Computed values

Task: estimate the HSE06 result for Ir2CoPdSi2 in P3m1 (on the lattice of Ir2CoNiSi2).
Answer: net moment 0.2 μB/atom

Q: What does RPA@r2SCAN give for Ti2Nb2C3 in C2/m?
A: The energy of formation is -0.8 eV/atom.

Task: estimate the PBEsol result for HfCu2Zn in No. 123.
Answer: elastic constant C44 76.68 GPa

Q: What does LDA give for Ba2WTiO6 in No. 225?
A: The density of states within about 0.2 eV of the Fermi level is 0.277 states/eV per atom.

Q: What does HSE06 give for C4H7I2NS2 in No. 9?
A: The computed band gap is 3.2 eV.

Task: estimate the LDA result for V6PtAl in Pm-3.
Answer: density of states within about 0.2 eV of the Fermi level 1.455 states/eV per atom

Q: What does HSE06+D3(BJ) give for CH4As2O in No. 113 (at 3 GPa)?
A: The computed smallest direct gap is 1.655 eV and the hole mass (harmonic mean over directions) is 1.167 m_e.

Task: estimate the r2SCAN+rVV10 result for NaSrLaBr6 in No. 143.
Answer: computed band gap 3.7 eV

Task: estimate the LDA result for Ru3CoAl4 in No. 139.
Answer: density of states within about 0.2 eV of the Fermi level 0.640 states/eV per atom

Task: estimate the PBEsol+DMFT result for A15 Fe.
Answer: largest lasting moment of a d shell in the paramagnet 1.845 μB, largest instantaneous moment of a d shell 2.405 μB and mass enhancement of the quasiparticles 4.599

Task: estimate the SOGGA11 result for Nb5Te4 in No. 87 ((001)-plane biaxial strain: -1%).
Answer: density of states within about 0.2 eV of the Fermi level 0.649 states/eV per atom

Task: estimate the HSE06 result for LaYO2Te in No. 107 ((001)-plane biaxial strain: -1.6%).
Answer: mean electron mass 2.89 m_e

Task: estimate the N12-SX result for Cu3AuS2 in No. 155 (uniaxial [0001] strain of +1.5%).
Answer: computed smallest direct gap 2.222 eV

Task: estimate the PBEsol result for InZnBi in Cm.
Answer: mean distance from the Zn site to its first shell of neighbours 2.851 Å

Q: What does r²SCAN give for Mn2Zr2CSi2 in I4/mmm (remark: doubtful)?
A: The volume is 15 Å³/atom.

Q: What does r²SCAN give for Sc2MnTeO8 in Cmmm (spins alternating (110) planes)?
A: The volume is 11 Å³/atom.

Task: estimate the MS1 result for face-centered cubic Ar (at 6 GPa).
Answer: mean electron mass 0.48 m_e
As measured, Ar (solid, Fm-3m) at ambient pressure has an electron mass of 0.45 m_e (from Wannier series of CH3I impurity, impurity exciton spectra).

Task: estimate the CHGNet 0.3.0 (machine-learned potential) result for Ga2Te3 in Imm2.
Answer: bulk modulus 16 GPa

Task: estimate the r²SCAN result for Hf10Al6N in No. 162 (in the Hf10Ga6N lattice).
Answer: mean distance to the nearest neighbour 2.576 Å and mean distance from the Al site to its 12 nearest neighbours 2.987 Å

Task: estimate the rVV10 result for InSeS in No. 12.
Answer: mean electron mass 0.22 m_e

Q: What does HISS give for C14H24Si2 in No. 12 (at 1 GPa)?
A: The computed band gap is 6.0 eV.

Task: estimate the r²SCAN result for Ge3Sn4 in No. 164.
Answer: lattice constant a 4.118 Å, lattice constant c 11.79 Å, density 6.646 g/cm³, mean distance to the nearest neighbour 2.857 Å and shortest distance from Sn to another atom 2.827 Å

Q: What does HSE06 give for Au2GaPb2 in No. 36?
A: The density of states within about 0.2 eV of the Fermi level is 0.252 states/eV per atom.

Task: estimate the RS-DDH result for cubic PbHfO3 in No. 221.
Answer: computed smallest direct gap 3.602 eV and median energy of the optical transitions 7.378 eV
In the lab, PbHfO3 (perovskite, Pbam) shows a band gap of 3.4 eV (optical measurement).

Task: estimate the PET-OMat-S (machine-learned potential) result for Sc8ZrP6 in R-3 (at 1.5 GPa).
Answer: volume 20 Å³/atom

Q: What does r²SCAN give for Pt3HgIn2 in P4/mmm (+3% biaxial strain in the (001) plane) (remark: doubtful)?
A: The energy relative to the unstrained cell is 2.307 meV/atom.

Task: estimate the r2SCAN+D3(BJ) result for Sn4S4SeTe3 in No. 156 ((0001)-plane biaxial strain: +1%).
Answer: volume 27 Å³/atom

Task: estimate the HISS result for CrCo2B4 in Immm.
Answer: volume 7 Å³/atom

Task: estimate the PET-OMat-S (machine-learned potential) result for MnRhCoGe in No. 216 (uniaxial [111] strain of -1%).
Answer: energy relative to the unstrained cell 1.057 meV/atom and uniaxial stress, positive in tension -2.602 GPa

Task: estimate the r2SCAN+SOC result for Y3Sc3C2 in No. 5.
Answer: energy of formation -0.3 eV/atom

Task: estimate the HSE06 result for Ti2FeN in No. 166 (remark: without LO-TO splitting).
Answer: top optical phonon 567 cm-1

Q: What does revM06 give for Ba2SrWO6 in C2/m?
A: The computed band gap is 6.3 eV.